DFT results

- Hf2Cu2Ga (P4/mbm): DFT (r2SCAN) lattice parameter along the a axis 6.533 Å, length of lattice vector c 3.841 Å, crystallographic density D_x 11.22 g/cm3, average nearest-neighbor distance ⟨d_NN⟩ 2.543 Å, smallest interatomic separation 2.410 Å
- ScAuSn, (10-10) film, about 8 Å thick (on the ordered crystal's own axes), with Ag for the outermost Au: hybrid DFT (HSE06) calculated band gap 0.00 eV
- rhombohedral Al7As6Sb (R3m, rhombohedral), neutral Va_{As} center (site 6 of 6), 42-atom cell, from the pure elements: DFT (r2SCAN) E_form 4.26 eV
- tetragonal La2Pd2O5 (P42/m, tetragonal), (101) surface, 8.5 Å film: DFT (r2SCAN) VBM depth below vacuum 4.72 eV
- tetragonal TaZn2Ga4 (I4/mmm, tetragonal): r2SCAN+D3(BJ)-ATM average DOS within approximately ±0.4 eV of the Fermi level 0.335 states/eV per atom
- orthorhombic Ti2PtPd (Cmmm, orthorhombic), neutral Va_{Ti} center, 32-atom cell: hybrid DFT (HSE06) average DOS within approximately ±0.4 eV of the Fermi level 0.793 states/eV per atom
- Pb2SSe (P4/nmm): TASK calculated band gap 1.40 eV [experimental value: PbS0.5Se0.5 (alloy, Fm-3m): band gap = 0.33 eV (300 K)]
- monoclinic WMo2S6 (Cm, monoclinic), neutral Va_{S} center (site 2 of 4), 36-atom cell, from the pure elements: rev-vdW-DF2 (remark: doubtful: it includes the strain energy of another functional's geometry) E_form 3.19 eV
- NpAu2Si2 (I4/mmm): DFT-PBEsol average DOS within approximately ±0.4 eV of the Fermi level 1.461 states/eV per atom, electron spin polarization in an energy window around E_F 81.08 %, highest spin moment of any atom 3.746 μ_B
- monoclinic Ca2Sn3O8 (C2/m, monoclinic), Ga_{Sn} center (site 1 of 2), 1 in 6: hybrid DFT (HSE06) energy of substitution 2.20 eV
- trigonal KRuTeO6 (P312, trigonal), (11-20) surface, 7.8 Å film: SevenNet-0 (machine-learned potential) (remark: not the ground state) surface energy γ 0.51 J/m2
- In2Ga2PAs3 (Pm): r2SCAN+rVV10 calculated largest gap near E_F 0.544 eV, calculated occupied-unoccupied gap 0.544 eV
- tetragonal MgRh4Zn2In (P4/mmm, tetragonal): BEEF-vdW average DOS within approximately ±0.4 eV of the Fermi level 0.598 states/eV per atom
- tetragonal Rb2PdH2 (I4/mmm, tetragonal), (001) surface, 12.7 Å film: DFT-PBEsol EA 0.83 eV
- tetragonal ordered AgBr0.75I0.25 (I-42m, tetragonal), neutral Va_{Br} center (site 2 of 2), 32-atom cell: r2SCANh calculated largest gap near E_F 2.144 eV, calculated occupied-unoccupied gap 0.455 eV, highest spin moment of any atom 0.074 μ_B [experimental value: undoped AgBr0.75I0.25 (alloy, Fm-3m): band gap = 2.45 eV (4.2 K, analysis of the indirect optical absorption edge)]
- tetragonal Y5CuGa4 (P4/mmm, tetragonal), (101) surface, 3.4 Å film: PET-MAD-S 1.6 (machine-learned potential) surface energy γ 1.32 J/m2